[PBEsol] Hf4NiAl [I422]: volume = 18.4 Å³ per atom
[LDA] Sn3S2Se4 [#164], ε_biax = +4.5% in the (0001) plane (remark: doubtful: it relaxed to a cell whose proportions differ from the given one's by over 8%): volume = 23.8 Å³ per atom
[rVV10] VClBr3 [#31], under 4 GPa: volume = 25.9 Å³ per atom
[PBEsol] Bi3PS2 [Immm]: volume = 24.4 Å³ per atom
[PBEsol+D3(BJ)] Cs2InSb [#38]: volume = 43.8 Å³ per atom
[PBEsol] AgCuSn [#26]: volume = 18.0 Å³ per atom
[r2SCAN+rVV10] NbCrCo [#74]: volume = 12.9 Å³ per atom
[PBEsol] LiInS2 [#115]: volume = 22.2 Å³ per atom; vs experimental value: LiInS2 (Pna21): volume = 22.43 Å³/atom (diffraction)